Calculated properties

orthorhombic phosphorus(V) bromide in Pbcm was studied in HSE, where its calculated smallest direct band-gap energy E_g,dir equals 2.87 eV and its calculated energy gap including spin-orbit interaction equals 2.72 eV. monoclinic C4H8ClN in P21/c was studied in HSE, where its calculated smallest direct band-gap energy E_g,dir equals 6.86 eV and its calculated energy gap including spin-orbit interaction equals 6.81 eV. tetragonal BaNa2GeTe4 in I-42m was studied in HSE, where its calculated smallest direct band-gap energy E_g,dir equals 0.72 eV, its calculated energy gap including spin-orbit interaction equals 0.75 eV and its calculated minimum direct band gap with spin-orbit coupling equals 0.75 eV. triclinic C10H24CuN4O14 in P-1 was studied in r²SCAN+rVV10, where its calculated smallest direct band-gap energy E_g,dir equals 1.64 eV. Within HSE, tetragonal MnCsP in P4/nmm is found to have a calculated smallest direct band-gap energy E_g,dir of 1.54 eV. triclinic Au3Se5 in P1 was studied in HSE, where its calculated smallest direct band-gap energy E_g,dir equals 0.70 eV, its calculated energy gap including spin-orbit interaction equals 0.28 eV and its calculated minimum direct band gap with spin-orbit coupling equals 0.64 eV. Within HSE, monoclinic Sc2ErK3Te6 in C2/m (remark: 4f levels left out) is found to have a calculated smallest direct band-gap energy E_g,dir of 2.42 eV, a calculated energy gap including spin-orbit interaction of 1.38 eV and a calculated minimum direct band gap with spin-orbit coupling of 2.13 eV. Experimentally, TbMnO3 (Pnma) has a smallest direct gap of 1.7 eV (single crystal, 295 K, ellipsometry). Within HSE, orthorhombic terbium manganite (remark: 4f levels left out) is found to have a calculated smallest direct band-gap energy E_g,dir of 1.89 eV.